Computed values

When tetragonal NbLi$_3$O$_4$ (I4/mmm) ((110) plane strained biaxially by +0.75%) is calculated with r²SCAN+D3(BJ)-ATM, the V/N is 8.9 Å^3/atom. As measured, unstrained NbLi3O4 (C2/m) has a volume of 9.39 Å³/atom (20 K, diffraction).
When orthorhombic Ga$_3$BP$_3$Sb (Amm2) is calculated with r2SCAN, the V/N is 19.7 Å^3/atom.
When tetragonal Ga$_2$InAsSb$_2$ (I-4m2) is calculated with r2SCAN, the V/N is 28.7 Å^3/atom.
When rhombohedral Mo$_2$Ta$_3$ (R-3m) is calculated with PBEsol, the V/N is 16.6 Å^3/atom.